First-principles data

| formula | space group | case | theory | remark | result | experimental value |
|---|---|---|---|---|---|---|
| PbSrSn2O6 | P4/mmm | - | DFT-r2SCAN | - | me* 0.26 m₀ | - |
| VAlO3 | R-3 | - | DFT-PBEsol | - | formation energy per atom -2.67 eV/atom | - |
| ZnIn2S4 | Fd-3m, cubic | uniaxially strained by +0.8% along [111] | DFT (LDA) | - | volume per atom 20.7 Å^3/atom | unstrained ZnIn2S4 (Fd-3m): volume 21.21 Å³/atom (diffraction) |
| YSc4GaN6 | Cm, monoclinic | - | DFT (LDA) | doubtful: it includes the strain energy of another functional's geometry | formation energy per atom -1.86 eV/atom | - |